Simulation summary

- scheelite LuVO4: r²SCAN bulk modulus 166 GPa; vs experimental value: LuVO4 (I41/amd): bulk modulus 147 GPa (powder, high-pressure X-ray diffraction in methanol-ethanol)
- Tl3SbTe3 [P2_13]: r²SCAN+rVV10 bulk modulus 21 GPa
- NiTi7O16 [P2_1/m]: r²SCAN+U bulk modulus 192 GPa
- SrTa2N2 [R-3m]: r²SCAN bulk modulus 204 GPa
- Mg2Zn22S23 [Pm]: r²SCAN bulk modulus 72 GPa
- K2Mo2O7 [C2/m]: r²SCAN bulk modulus 22 GPa
- CaAlSbTe [P63mc]: r²SCAN+rVV10 bulk modulus 43 GPa
- Mn2As2O7 [P2_1/c]: r²SCAN bulk modulus 87 GPa
- Zr2TiGe2C2 [P-3m1]: GGA-PBEsol bulk modulus 155 GPa
- 2H-BaNiO3 [P63/mmc]: r²SCAN bulk modulus 99 GPa
- Sc2RuPt [Fm-3m]: r²SCAN bulk modulus 159 GPa
- BiGaO3 [R3c]: r²SCAN bulk modulus 117 GPa
- Ta3W4C3 [I4/mmm]: r²SCAN bulk modulus 325 GPa
- NaMgAl13Te20 [P1]: r²SCAN+rVV10 bulk modulus 23 GPa
- LuZrBi2 [P-3m1]: r²SCAN+rVV10 bulk modulus 75 GPa
- Ac2Se3 [Pnma]: r²SCAN bulk modulus 59 GPa
- InTa3S6 [P-62m]: r²SCAN bulk modulus 38 GPa
- ReRuAlSi2 [I4mm]: r²SCAN bulk modulus 233 GPa
- Ta3Au2C2 [P-3m1]: r²SCAN bulk modulus 214 GPa
- brucite Mg(OH)2: r²SCAN+rVV10 bulk modulus 61 GPa; vs experimental value: bulk modulus 39.6 GPa (brucite)
- Hf3Ti2TaPd8 [P4/mmm]: r²SCAN bulk modulus 169 GPa
- LiMgGaTe3 [I-42d]: r²SCAN+rVV10 bulk modulus 34 GPa
- K4Mg2SiAs4 [I-42m]: r²SCAN+rVV10 bulk modulus 29 GPa
- Ni4GeB [Pnma]: r²SCAN bulk modulus 213 GPa
- Ag9Au17Sb [Imm2]: r²SCAN bulk modulus 130 GPa
- HoScB4 [P6/mmm]: r²SCAN bulk modulus 184 GPa
- Pt6Ga5Sn [P-62m]: GGA-PBEsol bulk modulus 155 GPa
- BaTa36Re10P4 [P4/mmm]: r²SCAN+rVV10 bulk modulus 189 GPa
- Ba5Nb3O13 [P6_3/m]: r²SCAN bulk modulus 58 GPa
- Mn2CoSn3 [Cmmm]: r²SCAN bulk modulus 63 GPa
- ScZrSi3Cl [Cmcm]: r²SCAN bulk modulus 55 GPa
- ZrTi4WO13 [C2/m]: r²SCAN+rVV10 bulk modulus 130 GPa